GGA-PBEsol gives CaPb2S3 [P-3m1, No. 164] (remark: doubtful) a mean electronic relative permittivity of 9.750, a mean lattice thermal conductivity at 300 K of 1.869 W/(m K), a lattice thermal conductivity across the c axis at 300 K of 1.915 W/(m K), a lattice thermal conductivity along the c axis at 300 K of 1.776 W/(m K), a mean lattice thermal conductivity at 300 K with a single isotope of each element of 1.872 W/(m K) and a long-wavelength refractive index (mean over directions) of 3.123.
HLE16 predicts that NbTaGa2Ba2O10 [P-1, No. 2] has a mean electronic relative permittivity of 4.077 and a long-wavelength refractive index (mean over directions) of 2.019.
r²SCAN+D3(BJ)-ATM predicts that CsNaZnO2 [C2/c] has a mean electronic relative permittivity of 3.496 and a long-wavelength refractive index (mean over directions) of 1.870.
r²SCAN+D3(BJ) gives In2S3 [C2/m] (+3% biaxial strain in the (001) plane, other dimensions held) a mean electronic relative permittivity of 6.963 and a long-wavelength refractive index (mean over directions) of 2.639. In the lab, In2S3 (β, I41/amd) shows an electronic permittivity of 6.5 (300 K, n-type). In the lab, In2S3 (γ, P-3m1) shows a refractive index of 3.06 (300 K, As-doped).
r²SCAN+D3(BJ) gives alpha-cristobalite silica [P41212, No. 92] a mean electronic relative permittivity of 2.263, a long-wavelength refractive index (mean over directions) of 1.504 and a birefringence (extraordinary less ordinary index) of -0.006. Experiment gives it an electronic permittivity of 2.21 (in the basal plane), a refractive index of 1.487 (low-cristobalite, at 589 nm, 298 K, synthetic, mean index, white light, immersion) and a size of the birefringence of 0.003 (α-cristobalite, single crystal, average value for the natural mineral).
GGA-PBEsol gives ZnCdMgSe3 [Cm, No. 8] (remark: doubtful) a mean electronic relative permittivity of 6.445 and a long-wavelength refractive index (mean over directions) of 2.539.
HLE16 gives RhSrKH6 [F-43m, No. 216] (+3% biaxial strain parallel to (110), zero out-of-plane strain) a mean electronic relative permittivity of 3.105 and a long-wavelength refractive index (mean over directions) of 1.762.
GGA-PBEsol predicts that Al5P2AsSb2 [R3m, No. 160] (remark: doubtful) has a mean electronic relative permittivity of 10.16, a mean lattice thermal conductivity at 300 K of 22.55 W/(m K), a lattice thermal conductivity across the c axis at 300 K of 27.18 W/(m K), a lattice thermal conductivity along the c axis at 300 K of 13.29 W/(m K), a mean lattice thermal conductivity at 300 K with a single isotope of each element of 22.78 W/(m K) and a long-wavelength refractive index (mean over directions) of 3.188.